Calculated properties

crystal, symmetry, case, experiment, theory, remark, result
K2BiSbO6, "R3, #146", -4.5% biaxial strain in the (10-10) plane, -, PBE, -, lattice parameter c 17.73 angstrom; density ρ 5.226 g/cm^3; ⟨dNN⟩ 2.144 angstrom; shortest bond length from Bi to its first coordination sphere 2.113 angstrom; longest Bi–X distance (X = first-shell neighbor) 2.178 angstrom; (10-10) out-of-plane strain 3.310 %
Na3BiO4, Cmmm, "-2.4% biaxial strain in the (001) plane, other dimensions held", "unstrained Na3BiO4 (monoclinic, P2/c): band gap 2.61 eV (powder)", HSE06@PBE, -, calculated band gap 2.41 eV
InB5N2Sb4, "P3m1, #156", -, -, PBEsol, -, V/N 15.9 A^3/atom
VGe2Sb, "R3m, #160", -, -, LDA, doubtful: it includes the strain energy of another functional's geometry, ΔHf 0.18 eV per atom
copper dialuminide, "I4/mmm, #139", -, -, LDA, -, mean density of states in a window of roughly ±0.2 eV centred on EF 0.345 states/eV per atom; average Fermi velocity 11.50 10⁵ m/s
FePtPd2, "Fm-3m, #225", at 8 GPa, -, PBEsol, -, V/N 13.8 A^3/atom
InGaP2, "Pmn2_1, #31", -0.75% biaxial strain in the (001) plane, -, r2SCAN, -, εs 12.1
scandium mononitride, "P6_3/mmc, #194", +0.75% biaxial strain in the (0001) plane, unstrained ScN (Fm-3m): volume 10.94 Å³/atom (diffraction), LDA, -, V/N 13.0 A^3/atom
BaSrHfSnO6, P42/m, -, -, LAK, doubtful: it includes the strain energy of another functional's geometry, ΔHf -3.17 eV per atom
IrCoAl2, "Fm-3m, #225", +1% uniaxial strain along [111], -, PBEsol, -, mean density of states in a window of roughly ±0.2 eV centred on EF 0.390 states/eV per atom; average Fermi velocity 3.602 10⁵ m/s; energy relative to the unstrained structure 1.261 meV/atom; uniaxial tensile stress (negative in compression) 3.241 GPa
YScAlN3, "I4mm, #107", -, -, optB86b-vdW, -, calculated lowest direct band-gap energy E_dir 0.508 eV
SiGeO4, P1, -, -, HSE06@PBE, -, calculated band gap 5.96 eV
L10 NiFe, P4/mmm, -1.6% uniaxial strain along [001], -, SevenNet-0 (machine-learned potential), -, min. optical phonon freq. at Γ (imag. as negative) 178.7 cm⁻¹
scandium monogermanide, "Cmcm, #63", -, -, MACE-MPA-0 (machine-learned potential), -, V/N 19.2 A^3/atom
molybdenum(IV) sulfide, -, isolated sheet, -, PBE, -, average two-dimensional elastic modulus E2D 124.6 N/m
WMo, "Imma, #74", started as C2/m, -, revPBE, doubtful: it includes the strain energy of another functional's geometry, relative energy vs. the Imma polymorph 0.54 meV/atom
Ni3C, R-3c, -, "Ni3C (hexagonal, R-3c): formation enthalpy 36 kJ/mol (298 K)", PBE, -, ΔHf 0.03 eV per atom
CuZn5O6, "P3m1, #156", -, -, SevenNet-l3i5 (machine-learned potential), -, ΔHf -1.25 eV per atom
HfTiV2O8, Pm, -, -, PBEsol, -, a 6.023 angstrom; b lattice parameter 3.782 angstrom; lattice parameter c 8.921 angstrom; density ρ 3.728 g/cm^3; ⟨dNN⟩ 1.823 angstrom; lattice angle β of the conventional cell 90.65 degrees
Bi3Te2Se, P3m1, -1% biaxial strain in the (0001) plane, -, PBE+D3(BJ), -, V/N 31.7 A^3/atom
W6ZnSiTe6, "P-6, #174", -, -, r2SCAN, doubtful: it includes the strain energy of another functional's geometry, ΔHf 0.21 eV per atom
HfSiC2, "P3m1, #156", -, -, MACE-MPA-0 (machine-learned potential), without LO-TO splitting, top zone-centre optical mode 720 cm⁻¹
niobium mononitride, "Fm-3m, #225", -, -, LDA, -, mean density of states in a window of roughly ±0.2 eV centred on EF 0.459 states/eV per atom; average Fermi velocity 8.832 10⁵ m/s
bcc nickel, -, -, "Ni (Fm-3m): ordered moment 0.6 μB (for Ni, reduced to saturation at 0 K)", SCAN, -, mean density of states in a window of roughly ±0.2 eV centred on EF 0.992 states/eV per atom; average Fermi velocity 4.324 10⁵ m/s; spin polarisation in the vicinity of the Fermi level -69.53 %; max. atomic spin moment ms 0.752 μ_B; E − E_fcc 138.1 meV/atom